DFT results

1. CrBaO4(1 1 0) slab (I41/amd, #141), 5.6 Å film: r²SCAN calculated smallest direct gap 2.971 eV [measured: bulk CrBaO4 (Pnma): band gap = 2.63 eV (powder, UV-visible diffuse reflectance)]
2. 2H-TaSe2: r2SCAN+D3(BJ) (remark: doubtful: a reported test of magnetic order or of stability may not show what is said of it) density of states within about 0.4 eV of the Fermi level 0.624 states/eV per atom
3. Ga4In4SeTe7 (Pm, #6): HSE06+D3(BJ) calculated widest gap near the Fermi level 0.947 eV, calculated gap between filled and empty levels 0.947 eV
4. ZnVO3 (P-1): r²SCAN energy of formation -2.14 eV per atom
5. CuCo(11-20) slab (R-3m, #166), 5.0 Å film: HSE net moment 1.01 μB per atom
6. Ga14In2AsP15 (Pm, #6): evGW@r2SCAN calculated widest gap near the Fermi level 1.955 eV, calculated gap between filled and empty levels 1.955 eV
7. AgCsBr2Cl (I4/mmm, #139), neutral Br_{Cl} center, 30-atom cell: r²SCAN mean outward shift of the defect site's first shell of neighbours 0.069 Å, largest shift of a host atom 0.079 Å
8. GaNi8Sr4SiGe2 (Pm, #6): r²SCAN energy of formation -0.44 eV per atom
9. Mn2Fe3Pd (C2/m), (010) surface, 7.0 Å film: r²SCAN (remark: doubtful: it includes the strain energy of another functional's geometry) surface energy 1.41 J/m²
10. ZrTl2S3 (P21/m, #11), neutral V_{Zr} center, 24-atom cell: revPBE0 calculated widest gap near the Fermi level 1.644 eV, calculated gap between filled and empty levels 1.644 eV
11. KMgAgSe2 (P2/c): PET-OMat-S (machine-learned potential) bulk modulus 16 GPa
12. Ga4Co3Fe (P4/mmm, #123), Al_{Ga} center (next to 4 Co and 4 Fe), 6.25% Al: r²SCAN (remark: doubtful) density of states within about 0.4 eV of the Fermi level 0.474 states/eV per atom, spin polarisation near the Fermi level -16.10 %, net spin moment of the cell 12.27 μB, largest spin moment on one atom 2.644 μB
13. Li4Au (I4/m, #87): HSEsol+SOC density of states within about 0.4 eV of the Fermi level 0.295 states/eV per atom
14. TlAuS2 (P4/mbm, #127): MACE-MPA-0 (machine-learned potential) shear modulus (Hill average) 5.34 GPa, Young's modulus (Hill average) 14.75 GPa, elastic constant C11 26.79 GPa, elastic constant C12 13.93 GPa, elastic constant C13 9.59 GPa, elastic constant C33 81.33 GPa
15. IrRuLa4(1 0 0) slab (Cmmm, #65), 14.1 Å film: r²SCAN mean distance to the nearest neighbour 2.759 Å, distance between the film's outermost nuclei 13.18 Å, shortest distance between two atoms 2.499 Å
16. GeBiSbTe4 (C2/m, #12), 2D form, 2 layers: r2SCAN+rVV10 (remark: doubtful: two programs disagree under rev-vdW-DF2) cleavage energy 0.30 J/m²
17. Mo4W2TaTi2(1 0 0) slab (C2/m, #12), 19.1 Å film: LDA (remark: doubtful: it includes the strain energy of another functional's geometry) surface energy 3.59 J/m²
18. Mo3W2Ta3(1 0 0) slab (Immm, #71), 8.0 Å film: r2SCAN+SOC work function 4.04 eV
19. Li2O(1 0 0) slab (P42/mnm, #136), 10.7 Å film: r2SCAN+D4 surface energy 1.01 J/m²
20. SnCoTi(0 1 0) slab (Pnma, #62), 8.1 Å film: HISS work function 4.20 eV
21. SnTl2SrCl6 (R3, #146), Se_{Cl} center (site 2 of 2), 1 in 18: r²SCAN substitution energy 2.37 eV
22. IrCuLaGe2(1 0 0) slab (I-4m2, #119), 6.3 Å film: HSE work function 3.59 eV
23. IrZrP (Pnma, #62): GAM density of states within about 0.4 eV of the Fermi level 0.271 states/eV per atom
24. La5PAs4(1 0 0) slab (Immm, #71), 4.3 Å film: HSE03+SOC calculated band gap 1.28 eV
25. Pd2Zr (I4/mmm, #139), neutral V_{Zr} center, 27-atom cell: GGA-PBEsol mean outward shift of the defect site's first shell of neighbours 0.016 Å, largest shift of a host atom 0.442 Å
26. Sn3TiSSe7 (P3m1, #156), Sc_{Ti} center, 1 in 4: r2SCAN+rVV10 lattice constant a 3.763 Å, lattice constant c 24.44 Å, mean distance from the doped site to its 6 nearest neighbours 2.689 Å, change in volume per atom 0.181 %
27. CoTi5 (P63/mmc, #194): MS0 density of states within about 0.4 eV of the Fermi level 1.161 states/eV per atom
28. LiRbO(1 0 0) slab (Pnma, #62), 9.7 Å film: LDA (remark: doubtful: it includes the strain energy of another functional's geometry) surface energy 0.49 J/m²
29. MoRu4Co (P-6m2), (11-20) surface, 4.0 Å film: r²SCAN net moment 0.60 μB per atom
30. NiYLa2(1 1 0) slab (P4mm, #99), 9.8 Å film: r²SCAN mean distance to the nearest neighbour 2.811 Å, distance between the film's outermost nuclei 7.729 Å, shortest distance between two atoms 2.630 Å
31. Zn4BeS5(1 0 0) slab (I-4m2, #119), 5.6 Å film: mBEEF electron affinity 3.74 eV
32. GaPTe2Se2 (P1): GGA-PBEsol volume 28.2 Å³ per atom